| crystal | symmetry | observed | theory | volume [Å³ per atom] |
|---|---|---|---|---|
| ilmenite-type ZnSnO₃ | R-3, No. 148 | - | rigid-ion Morse (force field) | 11.2 |
| Hf1 O8 Ti1 W2 | Pmmm, No. 47 | - | DFT (PBE) | 11.7 |
| Eu1 O2 Sr1 | P4/mmm, No. 123 | - | DFT (PBE) | 16.9 |
| Cd2 S1 Se1 | P3m1, No. 156 | - | DFT (PBEsol) | 26.5 |
| Ba1 Ca1 O6 Zr2 | Amm2, No. 38 | - | SevenNet-0 (machine-learned potential) | 14.9 |
| TaMoSe4 | C2/m | - | PBE+D3(BJ) | 20.4 |
| Mo5 W1 | C2/m, No. 12 | - | DFT (PBEsol) | 15.4 |
| Hf1 O6 Si1 Zr1 | P2, No. 3 | - | MACE-MPA-0 (machine-learned potential) | 21.2 |
| C3 Nb4 Ta2 | C2/m, No. 12 | - | PET-OMAD-S (machine-learned potential) | 13.8 |
| CsKBr2 | R-3m | - | DFT (PBE) | 43.6 |
| Hf1 S8 Sn2 Zr1 | Pm, No. 6 | - | PBE+D3(BJ) | 22.3 |
| Hf1 Nb1 O8 V1 Zr1 | I-4, No. 82 | - | MACE-MPA-0 (machine-learned potential) | 11.2 |
| B2 Hf1 Ta1 | P4/mmm, No. 123 | - | DFT (PBEsol) | 12.7 |
| Si1 Sn3 | Fmm2, No. 42 | - | DFT (PBEsol) | 34.1 |
| Al4 La3 O12 Y1 | Im-3m, No. 229 | - | r2SCAN meta-GGA | 10.6 |
| IrO2 | P42/mnm | volume 10.68 Å³/atom (diffraction) | DFT (PBEsol) | 10.6 |
| zincblende AlN | - | AlN (P63mc): volume 10.43 Å³/atom (diffraction) | CHGNet 0.3.0 (machine-learned potential) | 10.6 |
| Ag6 Ga1 In1 | P4/mmm, No. 123 | - | MACE-MPA-0 (machine-learned potential) | 18.3 |
| TiSn2O6 | C2 | - | r2SCAN meta-GGA | 12.7 |
| Fe1 Ge2 Ni1 | Pmn2₁, No. 31 | - | DFT (PBEsol) | 12.8 |
| N3 Ta1 W2 | P-62m, No. 189 | - | PET-OMat-S (machine-learned potential) | 10.6 |
| phenacite-type Ge₃N₄ | - | - | PET-OMAD-S (machine-learned potential) | 12.4 |
| hcp Y | - | volume 33.18 Å³/atom (diffraction) | DFT (PBEsol) | 31.3 |
| Nb1 Ta1 | Pm-3m, No. 221 | - | DFT-LDA | 17.2 |
| Ga4 S1 Se3 | Cm, No. 8 | - | r2SCAN+D3(BJ) | 23.8 |
| Al1 B1 Ga1 In1 P4 | Pm, No. 6 | - | PET-MAD-S 1.6 (machine-learned potential) | 19.1 |
| Nb2 P3 Ta1 | P-6m2, No. 187 | - | DFT (PBE) | 16.0 |
| Mg2 S1 Te1 | P4/mmm, No. 123 | - | PET-OMAD-S (machine-learned potential) | 21.8 |
| Au2 Ga2 In1 | P6₃/mmc, No. 194 | - | DFT (PBEsol) | 19.9 |
| Al1 Ga1 N6 Sc3 Y1 | C2, No. 5 | - | DFT (PBE) | 11.5 |
| Mg1 Pb1 | Pmma, No. 51 | - | MACE-MPA-0 (machine-learned potential) | 26.2 |
| B2 N1 P1 | R3m, No. 160 | - | PET-OMAD-S (machine-learned potential) | 8.7 |